[PET-OMat-S (machine-learned potential)] BaCoNiO5Sr (Pmmm), pressure: 6 GPa: average volume per atom = 12.8 Å³ per atom
[r2SCAN] W2MoSi6 (C2/m), -0.5% biaxial strain in the (010) plane: average volume per atom = 13.3 Å³ per atom
[LDA] MgZn2O3 (P3m1): calculated E_g (direct) = 1.378 eV [experiment: MgZn2O3 (alloy, P63mc): band gap 3.99 eV (film, optical transmission)]
[MACE-MPA-0 (machine-learned potential)] WMoPt2 (Pmm2): average volume per atom = 15.3 Å³ per atom
[Stillinger-Weber (force field)] wurtzite zinc selenide, +0.5% axial strain in the [0001] direction: strain-induced change in total energy = 0.140 meV/atom, uniaxial stress (+ tensile, − compressive) = 0.396 GPa
[PET-OMat-S (machine-learned potential)] indite (iron indium sulfide): modulus of rigidity (Hill average) = 29.94 GPa, E_VRH = 78.44 GPa, elastic tensor component C11 = 95.13 GPa, elastic tensor component C12 = 55.64 GPa, elastic tensor component C44 = 39.58 GPa, Poisson's ratio (Hill) = 0.310
[PET-OMat-S+D3(BJ) (machine-learned potential)] MgCl2, sheet: lowest ω_opt(Γ) (< 0 if imaginary) = 152.4 1/cm
[PBE+D3(BJ)] K2AuInI6 (P4/mmm), at 2 GPa (remark: doubtful): D(E) averaged from about 0.2 eV below to about 0.2 eV above E_F = 0.106 states/eV per atom
[PBEsol] In5Sc3N8 (Cmm2), -0.75% biaxial strain in the (010) plane: calculated band gap = 0.91 eV
[PBEsol] K2WF4Cl2 (P4/mmm): average volume per atom = 19.7 Å³ per atom
[PBEsol] BaNbO6PbZr (P4_2/mmc): heat of formation = -2.72 eV atom⁻¹
[SevenNet-l3i5 (machine-learned potential)] AlCo2Nb (P4/mmm): lowest ω_opt(Γ) (< 0 if imaginary) = 119.9 1/cm
[PET-MAD-S 1.6 (machine-learned potential)] Hf3Se8Ti (C2/m): modulus of rigidity (Hill average) = 40.66 GPa, E_VRH = 97.45 GPa
[SevenNet-l3i5 (machine-learned potential)] Br6Cs3Lu (Fm-3m): average volume per atom = 46.8 Å³ per atom
[PBEsol] Hf2O10Zr3 (R-3m), pressure: 2 GPa: average volume per atom = 10.6 Å³ per atom
[PBEsol] lithium manganese phosphate (LiMnPO4) (Pnma), -1.5% axial strain in the [001] direction (remark: not the ground state): average volume per atom = 10.6 Å³ per atom [experiment: unstrained LiMnPO4 (Pnma): volume 10.81 Å³/atom (diffraction)]
[MACE-MPA-0 (machine-learned potential)] HfO4V (Pmc2_1), +0.5% axial strain in the [001] direction: average volume per atom = 18.9 Å³ per atom
[PBE] AgBrSeSr (P4/nmm) (remark: without LO-TO splitting): highest Γ-point phonon frequency = 164 1/cm
[PBEsol] In3Bi (Fm-3m), on the lattice of Li3Bi: mean nearest-neighbour (NN) spacing = 2.877 Å, average of the 8 shortest interatomic distances from the In site = 2.877 Å
[r2SCAN+rVV10] HfO9Sr3Ti2 (P4/mmm), +2.4% axial strain in the [001] direction: calculated band gap = 2.09 eV
[PBE] K4CdP2 (R-3m): heat of formation = -0.36 eV atom⁻¹
[MACE-MPA-0 (machine-learned potential)] InN4ScY2 (R-3m): bulk elastic modulus = 167 GPa
[WC] argutite (germanium dioxide), +0.8% axial strain in the [100] direction: hole eff. mass (directional harmonic avg.) = 1.499 m0, strain-induced change in total energy = 0.220 meV/atom, uniaxial stress (+ tensile, − compressive) = 1.076 GPa
[PBEsol] PbFCl-type lanthanum fluorosulfide: heat of formation = -3.16 eV atom⁻¹
[PBE] KBiTi2Se6 (P4/mmm) (remark: doubtful): D(E) averaged from about 0.2 eV below to about 0.2 eV above E_F = 0.317 states/eV per atom
[PBEsol] Mo5N6Ta (C2/m), +1.2% axial strain in the [010] direction: average volume per atom = 10.0 Å³ per atom
[r2SCAN] TaW3S6Te2 (P3m1), +1.5% uniaxial strain along [1-100], other dimensions held (remark: doubtful): D(E) averaged from about 0.4 eV below to about 0.4 eV above E_F = 0.239 states/eV per atom
[optB88-vdW] niobium indium carbide (Nb2InC) (P6_3/mmc), in the unit cell of Hf2InC: D(E) averaged from about 0.2 eV below to about 0.2 eV above E_F = 0.554 states/eV per atom
[RPBE] Co4HfNbSi4 (Cmmm): D(E) averaged from about 0.2 eV below to about 0.2 eV above E_F = 0.521 states/eV per atom
[PBE] 4H-silicon carbide (P6_3mc), under biaxial strain of +1.5% in the (0001) plane, other dimensions fixed: mean nearest-neighbour (NN) spacing = 1.908 Å, shortest Si–X distance (X in the first shell) = 1.905 Å, distance from silicon to the furthest atom in its first coordination sphere = 1.919 Å
[PET-OMAD-S (machine-learned potential)] Al2GaInO6 (R3), +1% axial strain in the [0001] direction: strain-induced change in total energy = 0.863 meV/atom, uniaxial stress (+ tensile, − compressive) = 2.801 GPa
[PBEsol] BaCaO6Ti2 (I-42m), (100) biaxial strain, ε = +2.4%: lattice parameter c = 8.059 Å, volumetric mass density = 5.005 g/cm3, mean nearest-neighbour (NN) spacing = 2.104 Å, shortest O–X distance (X in the first shell) = 1.963 Å, distance from oxygen to the furthest atom in its first coordination sphere = 2.016 Å, out-of-plane strain normal to (100) = -1.543 %